We ran BEEF-vdW on an arsenic-for-sulfur substitution (AsS) in Cu₂InBS₄ (I4̄, no. 82) (1-in-20 replacement) and found that its computed max. energy gap near EF is 0.990 eV and its computed highest occupied to lowest unoccupied eigenvalue gap is 0.018 eV.
When a silver-for-cadmium substitution (AgCd) (site 1 of 2) in Ba₂Cd₂Sb₃ (C2/m, no. 12) (25% Ag-doped) is calculated with HSE06, the computed max. energy gap near EF is 0.289 eV and the computed highest occupied to lowest unoccupied eigenvalue gap is 0.000 eV.
We ran mBJ on a tungsten-for-germanium substitution (WGe) in GeCu₂O₄ (Fddd, no. 70) (1-in-4 replacement) and found that its computed max. energy gap near EF is 2.154 eV and its computed highest occupied to lowest unoccupied eigenvalue gap is 0.000 eV.
When Rb substituting for Sr in Sr-åkermanite (Sr2MgSi2O7) (P-421m) (1 in 8) is calculated with DD-r2SCANH, the computed max. energy gap near EF is 6.314 eV, the computed highest occupied to lowest unoccupied eigenvalue gap is 1.774 eV, the net spin magnetisation per cell is 1 μB and the max. atomic spin moment ms is 0.376 μB. Experiment gives undoped Sr2MgSi2O7 (P-421m) an optical gap of 7.29 eV (powder, 10 K, host exciton peak in synchrotron VUV excitation spectrum).
We ran HSE06 on P substituting for Te in Be2SeTe (I-42d) (1 in 16) and found that its computed max. energy gap near EF is 2.874 eV and its computed highest occupied to lowest unoccupied eigenvalue gap is 0.000 eV.
When an indium-for-lead substitution (InPb) (next to 3 S and 3 Se) in ordered PbS₀.₄Se₀.₄Te₀.₂ (Cm, no. 8) (1-in-15 replacement) is calculated with r2SCAN, the computed max. energy gap near EF is 0.665 eV and the computed highest occupied to lowest unoccupied eigenvalue gap is 0.000 eV.
We ran HSE06 on an arsenic-for-tellurium substitution (AsTe) in ordered CuIn₀.₅Ga₀.₅SeTe (C2, no. 5) (12.5% As-doped) and found that its computed max. energy gap near EF is 0.874 eV and its computed highest occupied to lowest unoccupied eigenvalue gap is 0.000 eV.
When a boron-for-silicon substitution (BSi) in CaHfSiO₅ (C2/c, no. 15) (1-in-4 replacement) is calculated with PBEsol, the computed max. energy gap near EF is 4.672 eV and the computed highest occupied to lowest unoccupied eigenvalue gap is 0.125 eV.
We ran HSE06 on a neutral In vacancy (site 5 of 5) in In5P2As3 (Cm) (30-atom cell) (remark: doubtful: the moment doesn't fit the electron count, so bands are partly filled on this k-mesh) and found that its computed max. energy gap near EF is 0.246 eV, its computed highest occupied to lowest unoccupied eigenvalue gap is 0.000 eV, its net spin magnetisation per cell is 0.750 μB and its max. atomic spin moment ms is 0.322 μB. In the lab, In5P2As3 (alloy, F-43m) shows a band gap of 0.79 eV (film, 77 K, photoluminescence).
When a titanium-for-zinc substitution (TiZn) (site 2 of 2) in 4H-ZnS (1-in-16 replacement) is calculated with PBEsol, the computed max. energy gap near EF is 1.960 eV and the computed highest occupied to lowest unoccupied eigenvalue gap is 0.000 eV. Experimentally, undoped ZnS (4H, P63mc) has a band gap of 3.85 eV.
We ran r2SCAN+D3(BJ) on a neutral selenium vacancy defect (VSe) (site 3 of 5) in ordered Hf₀.₂Zr₀.₈Se₂ (C2/m, no. 12) (supercell of 30 atoms) (remark: doubtful: the moment doesn't fit the electron count, so bands are partly filled on this k-mesh) and found that its computed max. energy gap near EF is 0.701 eV and its computed highest occupied to lowest unoccupied eigenvalue gap is 0.000 eV.
When a silver-for-niobium substitution (AgNb) in monoclinic LaNbO₄ (1-in-4 replacement) is calculated with HSE06, the computed max. energy gap near EF is 2.614 eV and the computed highest occupied to lowest unoccupied eigenvalue gap is 2.262 eV. Experimentally, undoped LaNbO4 (monoclinic fergusonite, C2/c) has a band gap of 4.35 eV (powder, UV-vis diffuse reflectance).